Formula; Space group; System; Functional; Remark; Result; observed
Pd2CeSi2; I4/mmm, #139; under biaxial strain of -1.6% in the (001) plane; GGA-PBEsol; -; "lattice constant a 4.066 Å; lattice constant c 10.16 Å; density 8.088 g/cm³; mean distance to the nearest neighbour 2.536 Å; shortest distance from Si to its first shell of neighbours 2.335 Å; longest distance from Si to its first shell of neighbours 2.453 Å"; unstrained Pd2CeSi2 (ThCr2Si2 type, I4/mmm): a = 4.24, c = 9.88 Å
Sn8AuCu; C222, #21; -; GGA-PBE; -; lowest optical phonon at the zone centre (negative if imaginary) 30.82 cm⁻¹; -
Ni3Ru3WTi; Pmm2, #25; under biaxial strain of +4.5% in the (100) plane; GGA-PBE; -; "density of states within about 0.2 eV of the Fermi level 1.022 states/eV per atom; energy relative to the unstrained cell 34.09 meV/atom; mean in-plane stress, positive in tension 8.190 GPa"; -
Bi4AsO4Br; C2/m, #12; -; GGA-PBE; -; "lattice constant a 12.93 Å; lattice constant b 3.932 Å; lattice constant c 8.142 Å; density 8.718 g/cm³; mean distance to the nearest neighbour 2.445 Å; β of the conventional cell 104.0 °"; -
bismuth iron oxide; R3c, #161; -; GGA-PBEsol; not the ground state; net magnetic moment 0.64 μB per atom; BiFeO3 (perovskite): saturation moment per atom = 0.01 μB (in a saturating field, 5 K, weak ferromagnetism of canted antiferromagnet, epitaxial film, SQUID magnetometry)
LaYO3; P3m1; -0.5% biaxial strain in the (10-10) plane; LDA (VWN); -; calculated smallest direct gap 4.286 eV; -
PbSnSi2O8; Pmmm, #47; -; LDA; -; volume 10.2 Å³ per atom; -
fcc Fe; Fm-3m; -; r²SCAN; "not the ground state; doubtful"; volume 12.3 Å³ per atom; volume = 11.58 Å³/atom (diffraction)
Ga2In2SSe3; -; 2D form, both in-plane lattice constants changed by +4.8%; HSE06@PBE; doubtful; electron affinity 4.81 eV; -
NbKO2S; P4mm, #99; -; GW (G0W0 from PBE); -; calculated band gap 2.91 eV; -
Sn2HfGeO8; Cmm2, #35; +1.5% [100] uniaxial strain; r²SCAN; -; mean electron effective mass 0.30 electron masses; -
21R-carborundum; -; -; PET-OMat-S (machine-learned potential); -; energy relative to the P63mc structure -1.45 meV/atom; -
BaInP; I41md; -; PET-OMAD-S (machine-learned potential); -; volume 28.8 Å³ per atom; -
InGaAl2S6; R3; -; MACE-MPA-0 (machine-learned potential); -; "elastic constant C44 26.30 GPa; Poisson's ratio (Hill average) 0.328; longitudinal speed of sound in a polycrystal 5.894 km/s; transverse speed of sound in a polycrystal 2.983 km/s; elastic Debye temperature 373.1 K"; -
zinc monosulfide; P63mc, #186; lattice fixed to that of ZnSe; GGA-PBE; -; "mean distance to the nearest neighbour 2.478 Å; mean distance from the S site to its 4 nearest neighbours 2.483 Å"; -
Zr2V3Pb4; P63/mcm; -; GGA-PBE; -; volume 21.5 Å³ per atom; -
PdNiSi; P-62m; +1% biaxial strain in the (11-20) plane; GGA-PBE; -; volume 12.9 Å³ per atom; -
hafnium(IV) oxide; P6222, #180; -; GGA-PBEsol; -; energy relative to the rutile structure 347.6 meV/atom; -
CoNiSi2; Pmc21; at 12 GPa; GGA-PBE; -; density of states within about 0.2 eV of the Fermi level 0.323 states/eV per atom; -
MoTaTi2Se8; Pmm2, #25; under biaxial strain of +2.4% in the (010) plane; r2SCAN+rVV10; -; density of states within about 0.4 eV of the Fermi level 0.500 states/eV per atom; -
BiCdSe2Cl; -; 2D form; WC; -; mean electron effective mass 0.17 electron masses; -
Ru2TaTi; P4/mmm, #123; -; PET-OMat-S (machine-learned potential); -; "shear modulus (Hill average) 73.68 GPa; Young's modulus (Hill average) 199.3 GPa; elastic constant C11 327.2 GPa; elastic constant C12 153.8 GPa; elastic constant C13 194.4 GPa; elastic constant C33 288.6 GPa"; -
NbTaSe8; P422, #89; -; GGA-PBEsol; -; bulk modulus 55 GPa; -
RuAl3Sc4; Im-3m, #229; -; GGA-PBE; -; "Poisson's ratio (Hill average) 0.249; longitudinal speed of sound in a polycrystal 6.450 km/s; transverse speed of sound in a polycrystal 3.729 km/s; elastic Debye temperature 465.6 K"; -
Al3NAs2; P3m1, #156; -; PBE+D2; -; formation energy -0.44 eV per atom; -
HfZr2GeO8; Pmm2; -; HSEsol; -; calculated band gap 2.20 eV; -
Ga2PbTe4; -; 2D form; GGA-PBEsol; -; density of states within about 0.2 eV of the Fermi level 0.245 states/eV per atom; -
GaFe3; Fm-3m, #225; lattice fixed to that of Fe3Si; RPBE; -; "density of states within about 0.2 eV of the Fermi level 0.701 states/eV per atom; mean Fermi velocity 2.853 10⁵ m/s; spin polarisation near the Fermi level -38.33 %; largest spin moment on one atom 2.380 μB"; unstrained GaFe3 (Fm-3m): ordered moment = 1.7 μB (for Fe)
PbS; -; sheet; GGA-PBE; -; ionization potential 4.49 eV; -
SbTaSe4; P-6m2, #187; under biaxial strain of -2% in the (0001) plane; rev-vdW-DF2; -; "density of states within about 0.2 eV of the Fermi level 0.653 states/eV per atom; energy relative to the unstrained cell 9.512 meV/atom; mean in-plane stress, positive in tension -3.075 GPa"; -
HfTiO4; P21/m; -; GGA-PBE; -; volume 11.8 Å³ per atom; -
Ga2YLaO6; R32, #155; -1% [0001] uniaxial strain; GGA-PBEsol; -; "lattice constant a 5.490 Å; lattice constant c 12.96 Å; density 6.821 g/cm³; mean distance to the nearest neighbour 2.033 Å; shortest distance from La to its first shell of neighbours 2.355 Å; longest distance from La to its first shell of neighbours 2.355 Å"; -